Simulation summary

Ba2SnMnO6 in P4/mmm; SevenNet-l3i5 (machine-learned potential) (remark: not the ground state); lowest ω_opt(Γ) (< 0 if imaginary) -164.2 cm^-1
TaNbO5 in I4mm; DFT-PBEsol; average volume per atom 18.8 A^3/atom
Mg3ZnO4 in R3m; LAK (remark: doubtful: it includes the strain energy of another functional's geometry); formation enthalpy -2.60 eV atom⁻¹
Cs2SnBrI5 in I4mm, No. 107; r2SCAN+D3(BJ)-ATM (remark: doubtful); hole effective mass mh* harmonically averaged over directions 0.841 m_e
Al2NP in R3m, No. 160; PET-MAD-S 1.6 (machine-learned potential) (remark: without LO-TO splitting); maximum zone-center phonon frequency (no LO-TO splitting) 676 cm^-1
Al2PCl2Br in P2/m, No. 10; PET-OMat-S+D3(BJ) (machine-learned potential); lowest ω_opt(Γ) (< 0 if imaginary) 26.16 cm^-1
AgInHf2O6 in P4/mmm, No. 123; DFT-PBE; average volume per atom 13.6 A^3/atom
CoNi2Ru in P3m1, No. 156; MACE-MPA-0 (machine-learned potential); Hill-averaged shear modulus GH 102.6 GPa; VRH Young's modulus 264.4 GPa; stiffness matrix element C11 376.8 GPa; stiffness matrix element C12 166.0 GPa; stiffness matrix element C13 110.0 GPa; stiffness matrix element C33 356.3 GPa
Ag5FBr4 in I4/mmm, No. 139; DFT-PBEsol; unit cell dimension a 9.132 Å; lattice constant c 5.426 Å; density 6.443 g/cc; mean distance to the closest neighbouring atom 2.561 Å
ordered Zr0.75Ti0.25Ga0.25Al0.75 in Pm, No. 6; DFT-PBEsol; total density of states (TDOS) at EF 0.758 states/eV per atom
Sm2NiAlO6 in P4/mmm, No. 123, at 4.5 GPa; DFT-PBE; average volume per atom 10.5 A^3/atom
TaNbO4 in Cmmm; DFT-PBE; formation enthalpy -2.61 eV atom⁻¹
rock-salt HfN; DFT-PBE (remark: without LO-TO splitting); maximum zone-center phonon frequency (no LO-TO splitting) 486 cm^-1
CoNiSn in P3m1, No. 156; DFT-PBEsol; density 9.845 g/cc; mean distance to the closest neighbouring atom 2.494 Å; unit cell dimension a 4.211 Å; lattice constant c 5.191 Å; average distance from the Sn site to its 14 nearest neighbors 2.796 Å
CdSn2ZnO4 in P4mm; r2SCAN+D3(BJ); calculated Eg (direct) 1.466 eV
TaNbMn2Ru4 in R-3m, -3% biaxial strain in the (0001) plane; DFT-PBE; density of states within about 0.2 eV of the Fermi energy 0.742 states/eV per atom; spin polarization around the Fermi energy 68.76 %; largest on-site spin moment 3.399 μB; strain energy 37.62 meV/atom; direction-averaged in-plane stress σip (positive for tension) -13.73 GPa
beta-tridymite SiO2, -0.8% biaxial strain in the (10-10) plane; DFT-r2SCAN; direction-averaged in-plane stress σip (positive for tension) -1.968 GPa
ZrTeO5 in Amm2; DFT-PBE (remark: doubtful: it includes the strain energy of another functional's geometry); formation enthalpy -1.81 eV atom⁻¹
ordered In0.5Ga0.5N in Pna21, No. 33; PET-OMAD-S (machine-learned potential); formation enthalpy -0.30 eV atom⁻¹
BC2N in Pmm2, No. 25, -2.25% biaxial strain in the (100) plane; DFT-PBE; ε(0) 6.7
TiSnS4 in I-4, No. 82; DFT-r2SCAN; formation enthalpy -0.85 eV atom⁻¹
beta-GaN, +2.4% uniaxial strain along [001]; DFT (LDA); average volume per atom 11.3 A^3/atom [lab value: unstrained GaN (P63mc): volume = 11.52 Å³/atom (diffraction)]
MgAl2PbO6 in P4/mmm, No. 123; DFT-PBE; density 5.951 g/cc; mean distance to the closest neighbouring atom 2.016 Å; unit cell dimension a 3.750 Å; lattice constant c 7.570 Å; average distance from the Mg site to its 12 nearest neighbors 2.596 Å
β-Si3N4, +1.2% uniaxial strain along [1-100]; DFT-PBEsol; average volume per atom 10.6 A^3/atom [lab value: unstrained Si3N4 (P63/m): volume = 10.40 Å³/atom (295 K, diffraction)]
LiFeMnO4 in Imma, No. 74; PBE+U; average volume per atom 10.5 A^3/atom
MoO3, atomically thin sheet; DFT-PBEsol; CBM depth below vacuum 6.85 eV
ThCr2B6 in Immm, No. 71; DFT-PBEsol; formation enthalpy -0.65 eV atom⁻¹
Li3Cd in Fm-3m, No. 225, -1.5% uniaxial strain along [111]; DFT (LDA) (remark: doubtful: the k-mesh, or the interpolation on it, may be too coarse); density of states within about 0.2 eV of the Fermi energy 0.445 states/eV per atom; ⟨vF⟩ 7.745 10⁵ m/s
ZrNbMo2 in P2/m, No. 10; DFT-PBE; calculated band gap 0.00 eV
TlI in Cmcm, No. 63; r2SCAN+rVV10; unit cell dimension a 4.604 Å; b lattice parameter 12.88 Å; lattice constant c 5.196 Å; density 7.142 g/cc; mean distance to the closest neighbouring atom 3.326 Å; minimum pair distance r_min around Tl sites 3.326 Å [lab value: a = 4.582, b = 12.92, c = 5.251 Å (diffraction, on the paper's own axes), density = 7.1 g/cm³ (yellow rhombic)]
InN in F-43m, No. 216, -4.5% biaxial strain in the (001) plane, other dimensions held; PET-OMAD-S+D3(BJ) (machine-learned potential); lowest ω_opt(Γ) (< 0 if imaginary) 532.8 cm^-1
SbFeNAs in R3m, No. 160; DFT (LDA) (remark: doubtful); average volume per atom 14.8 A^3/atom